DFT results

With r2SCAN+U, we obtain for TiO2 [P-31m] (no spin) a volume of 10.2 Å3/atom. In experiments on TiO2 (P42/mnm), the volume is 10.38 Å³/atom (diffraction).
With r²SCAN, we obtain for trigonal LiHoCdP2 [P3m1] (remark: 4f moments left out) a net spin moment of 0.00 μB per atom.
With r2SCAN+rVV10, we obtain for orthorhombic ordered NiSb0.5P0.5 [Pbcm] a volume of 14.5 Å3/atom.
With OFR2, we obtain for cubic Fe4Co9Al3 [Pm-3m] a volume of 11.2 Å3/atom.
Calculations on orthorhombic K3CrMn2P3 [Cmme] with r²SCAN yield a volume of 22.8 Å3/atom.
With r²SCAN, we obtain for cubic LiMn2Al [Fm-3m] a modulus of elasticity in shear of 55 GPa and an elastic modulus of 128 GPa.
With HSE06 with spin-orbit coupling, we obtain for orthorhombic Pb9Ti5O28 [Cmmm] a calculated energy band gap of 0.23 eV.
With r²SCAN, we obtain for hexagonal VWFe6(10-10) surface [P-6m2] a surface energy σ of 2.34 J m⁻².